First-principles data

[PBE] NaHfGa8 (010) [C2/m, No. 12], 4.5 Å thick (remark: doubtful: it includes the strain energy of another functional's geometry): surface energy per unit area = 0.51 J m-2
[LDA] PdPt2Co3O6 [C2/m, No. 12]: electronic DOS in a window of about ±0.4 eV centered on the Fermi energy = 0.258 states/eV per atom, excess enthalpy over a mechanical mixture of R-3m PdCoO2 and R-3m PtCoO2 = 1.781 meV atom⁻¹
[PET-OMat-S (machine-learned potential)] Sn2GeSeTe2 (11-20) [P3m1, No. 156], 6.5 Å thick: surface energy per unit area = 0.32 J m-2
[PBEsol] Hf2IrPtSi2 [Pmc21], neutral Si-on-Ir antisite, 24-atom cell: electronic DOS in a window of about ±0.4 eV centered on the Fermi energy = 0.388 states/eV per atom
[r2SCAN+D3(BJ)] In2S3 [R-3m, No. 166], 2D form, number of layers: 2: cleaving energy = 0.30 J m-2
[PW91] ZrGe2 [P21/m]: electronic DOS in a window of about ±0.4 eV centered on the Fermi energy = 0.283 states/eV per atom
[r²SCAN] MnP-type NiSi (100) [Pnma, No. 62], 7.8 Å thick (remark: doubtful): electronic DOS in a window of about ±0.2 eV centered on the Fermi energy = 0.495 states/eV per atom
[PBEsol] Ga4PAs2Sb [I-4, No. 82]: a-axis lattice constant = 5.726 Å, c lattice constant = 11.39 Å
[r²SCAN] Al6AsP2Sb3 (010) [Cm, No. 8], 18.6 Å thick: electron affinity (EA) = 4.31 eV
[PET-OMat-S+D3(BJ) (machine-learned potential)] ordered Hf0.5Zr0.5S2 [C2/m, No. 12]: volume per atom = 21.7 A^3/atom
[r2SCAN+rVV10] TiGeSi (001) [C2/c, No. 15], 4.3 Å thick: vacuum work function = 3.93 eV
[LDA] Bi3SbTe6 [Pm, No. 6], 2D form, number of layers: 2: ionisation energy = 5.28 eV
[PBE] alpha-Co [P63/mmc, No. 194]: electronic DOS in a window of about ±0.2 eV centered on the Fermi energy = 0.881 states/eV per atom, spin polarization ratio near the Fermi energy = -66.08 %, largest single-site spin moment (m_max) = 1.732 μB; vs lab value: ordered moment 1.71 μB (powder, for Co)
[LDA] BaSi2, slab cut parallel to the (11-20) plane, ~10 Å thick, outermost Ba replaced by Sc: vacuum work function = 4.86 eV
[r2SCAN+rVV10] LiGaCl4 [C2/m, No. 12], 2D form, number of layers: 2: ionisation energy = 8.12 eV
[RPBE] VNbO4 (100) [P-421m, No. 113], 4.7 Å thick (remark: doubtful: it includes the strain energy of another functional's geometry): surface energy per unit area = 0.68 J m-2
[HSE06] tetragonal LaVO4 (110) [I41/amd, No. 141], 5.3 Å thick: computed E_gap = 4.84 eV; vs lab value: bulk LaVO4 (monoclinic monazite, P21/c): band gap 3.5 eV (powder)
[PBE] CaAg (001) [Cmcm, No. 63], 4.7 Å thick (remark: doubtful): electronic DOS in a window of about ±0.2 eV centered on the Fermi energy = 0.384 states/eV per atom
[PET-OMat-S (machine-learned potential)] ordered Al0.25Ga0.75P [P-43m, No. 215]: highest Γ-point phonon frequency of the simulation cell = 417.9 1/cm, excess enthalpy over a mechanical mixture of F-43m AlP and F-43m GaP = 0.785 meV atom⁻¹
[MACE-MPA-0 (machine-learned potential)] TiCrN2 (110) [P4/mmm, No. 123], 8.3 Å thick: surface energy per unit area = 1.05 J m-2
[HSE06] ZnSe, slab cut parallel to the (11-20) plane, ca. 8 Å thick: computed E_gap = 3.10 eV
[PBE+D3(BJ)] TaSnSe4 [P-3m1], In substituting for Ta, 1 in 4: a-axis lattice constant = 3.739 Å, c lattice constant = 11.98 Å, ⟨d⟩ from the doped site to its 6 NNs = 2.748 Å, volume change per atom = 3.829 %
[PBEsol] Sr2MgB2O6 [C2/m, No. 12]: volume per atom = 11.2 A^3/atom; vs lab value: volume 11.35 Å³/atom (113 K, diffraction)
[PBEsol] LiMg6MnO8 [P4/mmm, No. 123], neutral O vacancy (V_O) (next to 4 Mg and 2 Mn), periodic cell with 32 atoms: mean radial displacement of the defect's first coordination shell (positive outward) = 0.022 Å, maximum host-atom displacement = 0.061 Å
[HSEsol] Y3AlN4 [R-3m]: computed E_gap = 1.22 eV
[PW91] W3GeSi5 [Fmm2, No. 42], Bi dopant on a Si site (Bi_Si) (next to 3 Ge, 2 Si and 5 W), sublattice concentration 1/15: electronic DOS in a window of about ±0.4 eV centered on the Fermi energy = 0.197 states/eV per atom
[PBE+D3(BJ)] ZrTiTe4 [P2/m]: a-axis lattice constant = 6.448 Å, unit-cell parameter b = 3.782 Å, c lattice constant = 6.588 Å, density = 6.714 g/cm3, ⟨dNN⟩ = 2.792 Å, angle between the a and c axes of the conventional cell = 90.15 degrees; vs lab value: c = 6.55 Å (X-ray diffraction, on the paper's own axes)
[LDA] Al3Co, slab cut parallel to the (111) plane, ~11 Å thick, outermost Al replaced by Sb: ⟨dNN⟩ = 2.530 Å, distance between the outermost atomic planes = 9.718 Å, minimum distance d_min from a substitution site to any atom in the rest of the slab = 2.788 Å
[PBE+D3(BJ)] CdTeMoO6 [P-421m, No. 113]: me* = 1.59 m0
[SCAN] PbSb2O6-type SrSb2O6 [P-31m, No. 162]: computed widest gap in the density of states around EF = 3.466 eV, computed energy gap between occupied and unoccupied states = 3.466 eV; vs lab value: band gap 5.0 eV (powder, optical)
[HSE06] ordered Cd0.5Hg0.5Te [P-4m2, No. 115]: computed E_gap = 0.59 eV
[PBE] Sr2HfTiO6 (100) [I4/m, No. 87], 8.5 Å thick: ionisation energy = 6.02 eV